DFT results

| formula | space group | case | functional | remark | result | measured |
|---|---|---|---|---|---|---|
| La2TiFeO6 | P4/mmm | at 5 GPa | rVV10 | doubtful | magnetic moment 0.02 μB/atom | - |
| Heusler LiIrGa$_2$ | - | - | PBEsol | - | lattice constant a 6.033 Å; density 10.24 g/cm³; mean distance to the nearest neighbour 2.612 Å | a = 6.004 Å (diffraction) |
| ScGaO$_3$ | R3c, no. 161 | -3% uniaxial strain along [0001], other dimensions held | PBE | doubtful | hole mass (harmonic mean over directions) 2.001 m_e | - |
| stannite CuZn$_2$GaS$_4$ | - | -0.75% uniaxial strain along [001] | PBEsol | - | lattice constant a 5.339 Å; lattice constant c 10.51 Å; density 4.348 g/cm³; mean distance to the nearest neighbour 2.288 Å; shortest distance from Ga to its first shell of neighbours 2.288 Å; longest distance from Ga to its first shell of neighbours 2.288 Å | unstrained CuZn2GaS4 (I-42m): a = 5.363, c = 10.587 Å (299 K, diffraction) |
| Y4InN5 | R-3m | - | PBEsol | - | elastic constant C13 90.57 GPa; elastic constant C33 322.1 GPa; elastic constant C44 95.87 GPa; Poisson's ratio (Hill average) 0.243; longitudinal speed of sound in a polycrystal 6.983 km/s; transverse speed of sound in a polycrystal 4.071 km/s | - |
| Au$_2$SnS$_3$ | Imm2, no. 44 | - | PET-MAD-S 1.6 (machine-learned potential) | without LO-TO splitting | highest zone-center phonon 334 cm-1 | - |
| B$_3$N$_2$Sb | P$\bar{6}$m2, no. 187 | - | PET-OMat-S (machine-learned potential) | doubtful: it includes the strain energy of another functional's geometry | formation energy 0.19 eV/atom | - |
| hexagonal diamond (carbon) | - | at 4 GPa | PBEsol+D3 | - | calculated smallest direct gap 4.942 eV | C (diamond, Fd-3m) at ambient pressure: smallest direct gap 7.4 eV (300 K) |
| NiAs-type beryllium monosulfide | - | - | r2SCAN | - | energy relative to the zinc blende structure 572.5 meV/atom | - |
| RhTi$_5$Al$_6$ | P4/mmm, no. 123 | - | PBE | - | density of states within about 0.4 eV of the Fermi level 0.781 states/eV per atom | - |
| K2NaGaAs2 | Ibam | - | PET-OMat-S (machine-learned potential) | - | volume 28.4 Å³/atom | volume 27.31 Å³/atom (diffraction) |
| ScSbSe3 | R3m | - | PET-OMAD-S+D3(BJ) (machine-learned potential) | - | elastic constant C44 34.21 GPa; Poisson's ratio (Hill average) 0.249 | - |
| TiCrI$_6$ | R3, no. 146 | - | rVV10 | - | formation energy -0.96 eV/atom | - |
| GeBi$_2$Se$_2$Te$_2$ | I$\bar{4}$m2, no. 119 | - | r²SCAN+SOC | - | calculated band gap 0.00 eV | - |
| Ga5BAs6 | P3m1 | - | r2SCAN | - | shear modulus (Hill average) 50.49 GPa; Young's modulus (Hill average) 124.7 GPa; elastic constant C11 146.7 GPa; elastic constant C12 46.64 GPa; elastic constant C13 36.23 GPa | - |
| corundum V2O3 | R-3c | at 2 GPa | PBE | - | magnetic moment 0.45 μB/atom | - |
| WSn3STe7 | Pm | - | LDA | doubtful: it includes the strain energy of another functional's geometry | formation energy -0.08 eV/atom | - |
| wurtzite-derived magnesium germanium nitride | - | -1% biaxial strain in the (001) plane | LDA | - | calculated smallest direct gap 3.111 eV | MgGeN2 (Pna21): band gap 4.28 eV (film, optical transmittance) |
| LaPd$_2$Ge$_2$ | I4/mmm, no. 139 | - | SevenNet-0 (machine-learned potential) | - | volume 19.9 Å³/atom | - |
| TiMoC | P3m1 | - | r²SCAN+rVV10 | - | density of states within about 0.2 eV of the Fermi level 0.465 states/eV per atom; mean Fermi velocity 2.067 10⁵ m/s | - |
| Ta3Nb2C5 | C2/m | +2% biaxial strain in the (001) plane, other dimensions held | PBEsol | - | calculated band gap 0.00 eV | - |
| HfGeO4 | Cmmm | - | PBE | - | transverse speed of sound in a polycrystal 3.657 km/s; elastic Debye temperature 538.1 K | - |
| MgZn$_2$O$_3$ | Cmc2$_1$, no. 36 | -3% biaxial strain in the (001) plane | PBEsol | - | volume 11.5 Å³/atom | - |
| NbO2F | Amm2 | - | PBE0 | - | calculated smallest direct gap 4.281 eV | NbO2F (alloy, Pm-3m): band gap 3.2 eV |
| Fe$_2$Pt$_3$Pd$_3$ | P4mm, no. 99 | +2.4% biaxial strain in the (001) plane, other dimensions held | EAM (force field) | - | energy relative to the unstrained cell 22.86 meV/atom; mean in-plane stress, positive in tension 10.36 GPa | - |
| Sb$_2$SeTe$_2$ | C2/m, no. 12 | +0.5% biaxial strain in the (001) plane | LDA | doubtful: the gap is so narrow that the bands may be crossed or inverted | calculated band gap 0.04 eV | unstrained Sb2SeTe2 (alloy, R-3m): band gap 0.38 eV (4.2 K, infrared transmission) |
| MgSn$_2$O$_3$ | P3m1, no. 156 | on the lattice of MgZn2O3 | PBE | - | mean distance to the nearest neighbour 1.983 Å; mean distance from the Sn site to its 4 nearest neighbours 2.127 Å | - |
| Ti$_3$CN$_2$ | P$\bar{3}$m1, no. 164 | +1.6% biaxial strain in the (0001) plane, other dimensions held | PBEsol | - | density of states within about 0.2 eV of the Fermi level 0.405 states/eV per atom | - |
| Sn$_2$OS | P$\bar{4}$m2, no. 115 | - | rev-vdW-DF2 | - | formation energy -0.65 eV/atom | - |
| MgCd | Fd$\bar{3}$m, no. 227 | on the lattice of LiCd | PBEsol | - | density of states within about 0.2 eV of the Fermi level 0.326 states/eV per atom; mean Fermi velocity 10.73 10⁵ m/s | - |
| YIn$_5$N$_6$ | P2/m, no. 10 | - | PBEsol | - | volume 12.9 Å³/atom | - |
| TeI (tellurium(I) iodide) | - | nanosheet | WC | - | electron affinity 4.62 eV | - |